First-principles data

| formula | symmetry | system | theory | cell volume per atom [Å³/atom] | experimental value |
|---|---|---|---|---|---|
| HfTaC2 | P4/mmm | at 10 GPa | DFT-PBE | 11 | - |
| tetragonal InGa2SbN4 | No. 111 | - | GFN1-xTB (tight binding) | 14 | - |
| SnGe2O6 | C222 | at 5 GPa | PET-OMAD-S (machine-learned potential) | 17 | - |
| monoclinic Ga6N5P | No. 8 | under biaxial strain of +2% in the (001) plane | GFN1-xTB (tight binding) | 15 | - |
| Au2NiIn | Pmmm | - | PET-OMat-S (machine-learned potential) | 17 | - |
| trigonal ordered CdS0.5Se0.5 | No. 156 | P3m1 ordering, 50% unlike pairs | DFT-PBEsol | 26 | - |
| alpha-Sn2P2O7 | P21/c | - | DFT-PBEsol | 15 | Sn2P2O7 (P-1): volume = 15.01 Å³/atom (93 K, diffraction) |
| TiReSi | P-62m | +3% uniaxial strain along [0001] | DFT-r2SCAN | 14 | - |
| rhombohedral PbSi3 | No. 160 | - | DFT-PBEsol | 24 | - |
| Pb3Sn2TiO9 | Pm | - | TPSS | 13 | - |
| monoclinic Ge2SnN4 | No. 6 | - | PET-OMat-S (machine-learned potential) | 14 | - |
| rhombohedral RuNi3Si8 | No. 166 | - | DFT-PBE | 14 | - |
| rhombohedral ordered In0.5Ga0.5 | No. 166 | - | DFT-PBEsol | 22 | - |
| tetragonal VW2Ge3Si3 | No. 107 | - | DFT-r2SCAN | 14 | - |
| orthorhombic Mg3SnSe2Te2 | No. 47 | ε_[001] = +1.5%, uniaxial | PET-OMAD-S (machine-learned potential) | 25 | - |
| hexagonal TaB2 | - | - | DFT-r2SCAN | 9 | volume = 8.81 Å³/atom (diffraction) |
| tetragonal Sr2ScNbO6 | No. 123 | - | DFT-PBEsol | 13 | - |
| C15 ZrV2 | Fd-3m | -3.6% biaxial strain in the (001) plane | AM05 | 16 | unstrained ZrV2 (Fd-3m): volume = 17.09 Å³/atom (diffraction) |
| monoclinic Li2TaNbO6 | No. 5 | under biaxial strain of -1% in the (100) plane | DFT-PBEsol | 12 | - |
| monoclinic GeSi5 | No. 12 | ε_[001] = -1.5%, uniaxial | SCAN | 20 | - |
| orthorhombic ordered Ge0.8Si0.2 | No. 74 | - | GFN1-xTB (tight binding) | 24 | - |
| rhombohedral Ga2NP | No. 160 | ε_[0001] = -2.4%, uniaxial | MACE-MPA-0 (machine-learned potential) | 16 | - |
| tetragonal Nb2VCN2 | No. 107 | - | DFT-PBEsol | 10 | - |
| rock-salt NaBr | - | ε_[001] = +3%, uniaxial | DFT-PBE | 28 | unstrained NaBr (Fm-3m): volume = 26.64 Å³/atom (diffraction) |